Simulation summary

In the lab, RbCdCO3F (P-6c2) shows a volume of 15.23 Å³/atom (293 K, diffraction). With r²SCAN, we obtain for hexagonal RbCdCO3F [P-6c2] a cell volume per atom of 15.3 Å3/atom. Calculations on MnC3S [Pmm2] with r2SCAN+rVV10 yield a cell volume per atom of 14.5 Å3/atom. With r2SCAN+D4, we obtain for orthorhombic HgBrCl [Pnma] a cell volume per atom of 29.8 Å3/atom. Experiment gives MnO (Fm-3m) a volume of 10.96 Å³/atom (diffraction). Calculations on cubic manganese(II) oxide [Pa-3] with r²SCAN yield a cell volume per atom of 11.6 Å3/atom. Calculations on tetragonal CuCsC2 [P42/mmc] with r²SCAN yield a cell volume per atom of 28.0 Å3/atom. Calculations on monoclinic BeBaSi2O6 [Cc] with r²SCAN yield a cell volume per atom of 12.2 Å3/atom. Calculations on rhombohedral Mn2LiAsO6 [R3] with r²SCAN yield a cell volume per atom of 9.8 Å3/atom. Calculations on cubic HfScBiBaO6 [F-43m] with r²SCAN yield a cell volume per atom of 14.0 Å3/atom. Measurements on SiO2 (P42/mnm) find a volume of 7.77 Å³/atom (diffraction). Calculations on stishovite (SiO2) [P42/mnm] (no spin) with r²SCAN yield a cell volume per atom of 7.8 Å3/atom. Calculations on monoclinic vanadium oxydifluoride [Cc] with r²SCAN yield a cell volume per atom of 12.6 Å3/atom. Calculations on triclinic Co2MnCrO8H2 [P1] with r²SCAN yield a cell volume per atom of 7.8 Å3/atom. In experiments on MnO(OH) (Pnma), the volume is 8.72 Å³/atom (diffraction). Calculations on MnO(OH) [Cmc21] with r2SCAN+U yield a cell volume per atom of 9.3 Å3/atom. In the lab, Li4TeO5 (P-1) shows a volume of 9.12 Å³/atom (diffraction). With r2SCAN+rVV10, we obtain for tetragonal Li4TeO5 [I4/m] a cell volume per atom of 9.0 Å3/atom. With r²SCAN, we obtain for CsBaBr3 [Pnma] a cell volume per atom of 40.6 Å3/atom. Calculations on cubic HfK2I6 [Fm-3m] with r2SCAN+rVV10 yield a cell volume per atom of 41.3 Å3/atom. Calculations on tetragonal AlPtRhUSi [P4/nmm] with r²SCAN yield a cell volume per atom of 17.6 Å3/atom. Calculations on orthorhombic bismuth oxysulfide [Pnnm] with r2SCAN+rVV10 yield a cell volume per atom of 17.6 Å3/atom. Calculations on monoclinic Fe4Sr2O7N [Cc] with r²SCAN yield a cell volume per atom of 14.0 Å3/atom. With r²SCAN, we obtain for orthorhombic GdAsS [Pnma] a cell volume per atom of 21.4 Å3/atom. With r²SCAN, we obtain for tetragonal europium fluorochloride [P4/nmm] a cell volume per atom of 19.4 Å3/atom. Calculations on cubic NiNb3 [Pm-3n] with r²SCAN yield a cell volume per atom of 16.3 Å3/atom. With r²SCAN, we obtain for monoclinic VZnTlO4 [Cc] a cell volume per atom of 16.7 Å3/atom. Calculations on rhombohedral Pb2CaTe3 [R-3c] with r2SCAN+rVV10 yield a cell volume per atom of 34.1 Å3/atom. Calculations on rhombohedral Al2Cr2V3C3 [R-3m] (spin polarization neglected) with r²SCAN yield a cell volume per atom of 10.9 Å3/atom.